First-principles data

PET-OMat-S (machine-learned potential) gives CoRuSi<sub>2</sub>Ge<sub>2</sub> (No. 166) (remark: without LO-TO splitting) a highest phonon wavenumber at q = 0 (without LO–TO splitting) of 303 cm⁻¹.
GGA-PBEsol predicts that 33R-silicon carbide has an electron effective mass of 0.48 mₑ. As measured, SiC (phase not stated) has an electron mass of 0.6 m_e (mean value).
GGA-PBEsol predicts that In<sub>2</sub>AlSb<sub>3</sub> (No. 119) has an atomic volume of 32.6 Å3/atom.
r²SCAN gives Cd<sub>2</sub>SeTe (No. 8) a m<sub>h</sub>* (harmonic average over directions) of 0.250 mₑ.
GGA-PBEsol predicts that a 2D sheet of WVSSe<sub>3</sub> (remark: doubtful) has a vacuum work function of 5.33 eV.
r²SCAN gives Ba3ZrTi2O9 (P4mm) (remark: doubtful) a m<sub>h</sub>* (harmonic average over directions) of 1.338 mₑ.
GGA-PBEsol gives α-cristobalite silica (No. 92) (-1.5% biaxial strain in the (001) plane) (remark: without LO-TO splitting) a highest phonon wavenumber at q = 0 (without LO–TO splitting) of 1178 cm⁻¹. As measured, unstrained SiO2 (P41212) has a highest zone-centre phonon of 1196 cm⁻¹ (powder, infrared spectroscopy).
r²SCAN+rVV10 gives corundum vanadium sesquioxide (No. 167) (+2.4% uniaxial strain along [0001], other dimensions held) (remark: doubtful) a density of electronic states g(E) within roughly 0.2 eV on either side of the Fermi level of 0.565 states/eV per atom and a spin polarization around the Fermi energy of 91.88 %.
GGA-PBE predicts that LiVO<sub>2</sub> (No. 166) has a density of electronic states g(E) within roughly 0.2 eV on either side of the Fermi level of 0.572 states/eV per atom and an average electron speed at the Fermi level of 2.697 10⁵ m/s.
GGA-PBE gives Mg3HgTe4 (R3m) a m<sub>h</sub>* (harmonic average over directions) of 0.203 mₑ.
GGA-PBE predicts that GaAl<sub>2</sub>P<sub>3</sub> (No. 156) (-1.5% biaxial strain in the (11-20) plane, other dimensions held) has a computed bandgap of 1.42 eV.
PET-OMAD-S (machine-learned potential) gives Hf<sub>3</sub>TiC<sub>4</sub> (No. 47) (-2% biaxial strain in the (001) plane) an atomic volume of 11.4 Å3/atom.
SevenNet-0 (machine-learned potential) gives LaLuGa<sub>2</sub>O<sub>6</sub> (No. 123) an E<sub>form</sub> of -2.51 eV per atom.
r²SCAN predicts that SrPbTi<sub>2</sub>O<sub>6</sub> (No. 123) (remark: doubtful) has an electron effective mass of 0.67 mₑ.
rigid-ion Morse (force field) gives Ruddlesden-Popper strontium orthotitanate (at 10 GPa) (remark: without LO-TO splitting) a highest phonon wavenumber at q = 0 (without LO–TO splitting) of 780 cm⁻¹. When Sr2TiO4 (I4/mmm) at ambient pressure is measured, the highest zone-centre phonon is 578 cm⁻¹ (powder, Raman).
GGA-PBEsol predicts that In<sub>2</sub>AlAs<sub>3</sub> (No. 156) (-3.6% uniaxial strain along [11-20], other dimensions held) has an energy difference ΔE with respect to the unstrained lattice of 12.67 meV atom⁻¹ and a uniaxial tensile stress (negative in compression) of -4.200 GPa.
GGA-PBE gives CaHBO3 (P21/c) (remark: doubtful) a m<sub>h</sub>* (harmonic average over directions) of 3.175 mₑ.
GGA-PBE predicts that a 2D sheet of HfZrTaSe<sub>6</sub> has a vacuum work function of 4.97 eV.
GGA-PBE predicts that W2MoSi6 (C222) (-0.5% biaxial strain in the (001) plane) has a unit-cell edge length a of 4.593 Å, a lattice parameter b of 7.965 Å, a cell length c of 6.659 Å, a ρ<sub>calc</sub> of 8.618 g/cm^3, a mean NN distance of 2.577 Å and a shortest center-to-vertex distance in the Si coordination polyhedron of 2.571 Å.
GGA-PBEsol predicts that Sr<sub>2</sub>AsF (No. 123) (-1% biaxial strain in the (001) plane) has a unit-cell edge length a of 4.948 Å, a cell length c of 4.088 Å, a ρ<sub>calc</sub> of 4.466 g/cm^3, a mean NN distance of 2.658 Å, a shortest center-to-vertex distance in the As coordination polyhedron of 3.209 Å and a longest As–neighbour distance in the first coordination sphere of 3.209 Å.
GGA-PBEsol predicts that ZrRuSi (No. 189) has an atomic volume of 15.6 Å3/atom. Measurements on it find a volume of 15.78 Å³/atom (diffraction).
GGA-PBEsol gives TiSi2O6 (C2) a lowest Γ-point phonon frequency excluding acoustic modes (imaginary reported as negative) of 74.51 cm⁻¹, an average ε<sub>∞</sub> of 2.887 and an orientationally averaged refractive index in the long-wavelength limit of 1.699.
GGA-PBEsol predicts that In<sub>2</sub>AsSb (No. 115) (on the lattice of In2PSb) has a bulk modulus B of 62 GPa.
PBE0@PBE predicts that β-silicon nitride (No. 176) (-1% uniaxial strain along [1-100]) has a computed minimum direct band gap of 6.646 eV. Experimentally, unstrained Si3N4 (c (cubic), Fd-3m) has a band gap of 4.8 eV.
GGA-PBEsol gives Nb3Au (Pm-3n) an E<sub>form</sub> of -0.13 eV per atom.
LDA gives Al<sub>3</sub>PAs<sub>2</sub> (No. 20) (remark: doubtful: it includes the strain energy of another functional's geometry) an E<sub>form</sub> of -0.50 eV per atom.
GGA-PBE gives PbSnBi<sub>2</sub> (No. 156) (-0.75% biaxial strain in the (0001) plane) an atomic volume of 38.4 Å3/atom.
GGA-PBE predicts that Cd2ZnSe3 (P3m1) has a computed bandgap of 0.54 eV. When Cd2ZnSe3 (alloy, P63mc) is measured, the band gap is 1.99 eV (295 K, photoluminescence).
GGA-PBEsol predicts that ZnSiN2 (P3m1) has an atomic volume of 10.5 Å3/atom.
r²SCAN gives monoclinic RhBi<sub>2</sub> (-3% biaxial strain in the (001) plane) an atomic volume of 24.0 Å3/atom. Experiment gives unstrained RhBi2 (P21/c) a volume of 24.14 Å³/atom (diffraction).
GGA-PBEsol gives Sn<sub>2</sub>Si<sub>3</sub>Ge<sub>5</sub> (No. 8) (-1.2% biaxial strain in the (100) plane) an energy difference ΔE with respect to the unstrained lattice of 3.374 meV atom⁻¹ and an average in-plane normal stress (+ tensile, − compressive) of -1.815 GPa.
GGA-PBE gives Ta2NbWC4 (P-6m2) (-3% biaxial strain in the (0001) plane) a density of electronic states g(E) within roughly 0.2 eV on either side of the Fermi level of 0.628 states/eV per atom, an energy difference ΔE with respect to the unstrained lattice of 45.97 meV atom⁻¹ and an average in-plane normal stress (+ tensile, − compressive) of -22.93 GPa.